Computed values

| compound | symmetry | system | method | result | experiment |
|---|---|---|---|---|---|
| FeHfMnRh | P4/nmm, tetragonal | - | r²SCAN | density of states N(E) averaged over approximately EF ± 0.4 eV 0.911 states/eV per atom; spin polarization ratio near the Fermi energy 6.47 %; maximum spin magnetic moment on a single atom 3.552 μ_B | - |
| Ag2GaGeO6Y | C2, monoclinic | under an applied pressure of 6 GPa | r²SCAN | average volume per atom 13.0 A^3/atom | - |
| AuPd3Ta4 | Pm, monoclinic | - | HSE | calculated electronic band gap 0.00 eV | - |
| CdLi2Te2 | P21/m, monoclinic | - | r²SCAN | average volume per atom 27.5 A^3/atom | - |
| Bi2K2SSc2 | I4/mmm, tetragonal | - | r2SCAN+rVV10 | calculated density 4.742 g/cc; average nearest-neighbor distance 2.874 angstrom; lattice parameter along the a axis 4.933 angstrom; c-axis length 17.79 angstrom; average of the 5 shortest interatomic distances from the K site 3.590 angstrom | - |
| Au3Cu | Pm-3m, cubic | -2% isotropic strain within the (111) plane | r²SCAN | lattice parameter along the a axis 3.995 angstrom; calculated density 17.06 g/cc; average nearest-neighbor distance 2.781 angstrom; shortest Cu–neighbor distance in the first coordination shell 2.781 angstrom; first-shell Cu bond distance (max.) 2.868 angstrom; ε⊥ (normal to the (111) plane) 2.568 % | unstrained Au3Cu (Pm-3m): a = 4.088 Å (diffraction) |
| Ge2Ni4Si2Zr3 | Immm, orthorhombic | +3% isotropic strain within the (010) plane | r2SCAN-L | density of states N(E) averaged over approximately EF ± 0.4 eV 0.436 states/eV per atom | - |
| AlAu6La2 | P-3m1, trigonal | +1.6% [0001] uniaxial strain | HSE | average volume per atom 21.8 A^3/atom | - |